{"formula": "MgScAlO4", "sg": "R3m", "case": "+1% equibiaxial strain in (0001)", "xc": "PBE", "lowest optical phonon at the zone centre (negative if imaginary) [cm⁻¹]": 139.8, "mean electronic relative permittivity": 3.671, "long-wavelength refractive index (mean over directions)": 1.916, "birefringence (extraordinary less ordinary index)": -0.119, "observed": "unstrained MgScAlO4 (YbFe2O4 type, R-3m): refractive index 1.8409 (single crystal, at 589 nm, in the basal plane, variable angle spectroscopic ellipsometry)"}
{"formula": "InGaS2", "sg": "R3m", "xc": "PET-OMAD-S+D3(BJ) (machine-learned potential)", "lowest optical phonon at the zone centre (negative if imaginary) [cm⁻¹]": 45.40}
{"formula": "Sn4S5Se3", "sg": "Cm", "xc": "SevenNet-0 (machine-learned potential)", "lowest optical phonon at the zone centre (negative if imaginary) [cm⁻¹]": 35.93}
{"formula": "ZrW2", "sg": "Fd-3m", "case": "-2.4% biaxial strain in the (001) plane", "xc": "MACE-MPA-0 (machine-learned potential)", "lowest optical phonon at the zone centre (negative if imaginary) [cm⁻¹]": 98.21}
{"formula": "MgCdSn2O6", "sg": "R3", "xc": "PBE", "lowest optical phonon at the zone centre (negative if imaginary) [cm⁻¹]": 111.0, "mean electronic relative permittivity": 4.420, "long-wavelength refractive index (mean over directions)": 2.102}
{"formula": "wurtzite magnesium telluride", "case": "+1% equibiaxial strain in (0001)", "xc": "PBE", "lowest optical phonon at the zone centre (negative if imaginary) [cm⁻¹]": 40.42, "mean electronic relative permittivity": 5.541, "long-wavelength refractive index (mean over directions)": 2.354, "birefringence (extraordinary less ordinary index)": 0.023}
{"formula": "Al3GaO6", "sg": "Cm", "xc": "r²SCAN", "lowest optical phonon at the zone centre (negative if imaginary) [cm⁻¹]": 163.1}
{"formula": "InAlAsBi", "sg": "R3m", "case": "on the lattice of InAlAsSb", "xc": "PBE", "lowest optical phonon at the zone centre (negative if imaginary) [cm⁻¹]": 34.21}
{"formula": "K2HF", "sg": "P4/mmm", "case": "+2% biaxial strain in the (110) plane", "xc": "PBEsol", "lowest optical phonon at the zone centre (negative if imaginary) [cm⁻¹]": 88.34, "mean electronic relative permittivity": 2.383, "long-wavelength refractive index (mean over directions)": 1.544}
{"formula": "tantalum disilicide (TaSi2)", "sg": "I4/mmm", "case": "using the ZrSi2 cell parameters", "xc": "PET-OMAD-S (machine-learned potential)", "lowest optical phonon at the zone centre (negative if imaginary) [cm⁻¹]": 173.6}
{"formula": "2H-WSe2", "sg": "P63/mmc", "case": "-2.25% biaxial strain in the (0001) plane", "xc": "PET-MAD-S 1.6+D3(BJ) (machine-learned potential)", "lowest optical phonon at the zone centre (negative if imaginary) [cm⁻¹]": 21.76}
{"formula": "Pt2Co2GeSi3", "sg": "Pm", "xc": "SevenNet-0 (machine-learned potential)", "lowest optical phonon at the zone centre (negative if imaginary) [cm⁻¹]": 62.92}
{"formula": "ZrPtS4", "sg": "P-3m1", "xc": "MACE-MPA-0+D3(BJ) (machine-learned potential)", "lowest optical phonon at the zone centre (negative if imaginary) [cm⁻¹]": 28.15}
{"formula": "MnCo7", "sg": "Pmm2", "xc": "MACE-MPA-0 (machine-learned potential)", "lowest optical phonon at the zone centre (negative if imaginary) [cm⁻¹]": 93.90}
{"formula": "LiSb2", "sg": "Pa-3", "xc": "PBE", "lowest optical phonon at the zone centre (negative if imaginary) [cm⁻¹]": -68.58}
{"formula": "half-Heusler MgNiBi", "xc": "PBE", "lowest optical phonon at the zone centre (negative if imaginary) [cm⁻¹]": 147.3}
{"formula": "In3GaSb2As2", "sg": "P-4m2", "xc": "PET-OMAD-S (machine-learned potential)", "lowest optical phonon at the zone centre (negative if imaginary) [cm⁻¹]": 27.53}
{"formula": "Si2GeSn", "sg": "P-4m2", "xc": "revPBE", "lowest optical phonon at the zone centre (negative if imaginary) [cm⁻¹]": 80.78}
{"formula": "Y2PbSnO6", "sg": "R-3", "xc": "MACE-MPA-0 (machine-learned potential)", "lowest optical phonon at the zone centre (negative if imaginary) [cm⁻¹]": 64.50}
{"formula": "Sc3AlN4", "sg": "C2/m", "case": "+6.75% shear deformation between [100] and [010]", "xc": "MACE-MPA-0 (machine-learned potential)", "lowest optical phonon at the zone centre (negative if imaginary) [cm⁻¹]": 137.7}
{"formula": "aluminium nitride (AlN)", "sg": "F-43m", "case": "ε_[001] = -2%, uniaxial", "xc": "PBE", "lowest optical phonon at the zone centre (negative if imaginary) [cm⁻¹]": 633.5, "mean electronic relative permittivity": 4.610, "long-wavelength refractive index (mean over directions)": 2.147, "birefringence (extraordinary less ordinary index)": 0.006, "observed": "unstrained AlN (P63mc): refractive index 2.1; unstrained AlN (zinc blende, F-43m): electronic permittivity 4.2"}
{"formula": "TaSbO5", "sg": "Pm", "xc": "PBE", "lowest optical phonon at the zone centre (negative if imaginary) [cm⁻¹]": 58.33, "mean electronic relative permittivity": 4.740, "long-wavelength refractive index (mean over directions)": 2.177}
{"formula": "Mg3ZnO4", "sg": "Pm-3m", "case": "+2.4% shear strain between [001] and [110]", "xc": "rigid-ion Morse (force field)", "lowest optical phonon at the zone centre (negative if imaginary) [cm⁻¹]": 186.3}
{"formula": "rock salt zirconium(III) nitride", "case": "ε_[001] = +1.5%, uniaxial", "xc": "optB88-vdW", "lowest optical phonon at the zone centre (negative if imaginary) [cm⁻¹]": 439.1}
{"formula": "In2AlSb3", "sg": "I-4m2", "xc": "PBE+D3(BJ)", "lowest optical phonon at the zone centre (negative if imaginary) [cm⁻¹]": 37.33}
{"formula": "PtCo2NiSi8", "sg": "R3m", "xc": "PET-OMat-S (machine-learned potential)", "lowest optical phonon at the zone centre (negative if imaginary) [cm⁻¹]": 54.12}
{"formula": "TaCu", "sg": "P4/mmm", "xc": "PBE", "lowest optical phonon at the zone centre (negative if imaginary) [cm⁻¹]": 155.7}
{"formula": "In5PS4Cl2", "sg": "Amm2", "xc": "PET-MAD-S 1.6 (machine-learned potential)", "lowest optical phonon at the zone centre (negative if imaginary) [cm⁻¹]": -50.43}
{"formula": "BaSrTiSnO6", "sg": "F-43m", "xc": "rigid-ion Morse (force field)", "lowest optical phonon at the zone centre (negative if imaginary) [cm⁻¹]": 117.7}
{"formula": "Ga2AlAs3", "sg": "Imm2", "case": "-2% equibiaxial strain in (001)", "xc": "PBEsol", "lowest optical phonon at the zone centre (negative if imaginary) [cm⁻¹]": 73.20}
{"formula": "rhenium (Re)", "sg": "P63/mmc", "case": "uniaxially strained by +3% along [0001], zero transverse strain", "xc": "PBE", "lowest optical phonon at the zone centre (negative if imaginary) [cm⁻¹]": 80.70}
{"formula": "CaCdF4", "sg": "R-3m", "xc": "PBE", "lowest optical phonon at the zone centre (negative if imaginary) [cm⁻¹]": 106.4, "mean electronic relative permittivity": 2.512, "long-wavelength refractive index (mean over directions)": 1.585, "birefringence (extraordinary less ordinary index)": -0.006}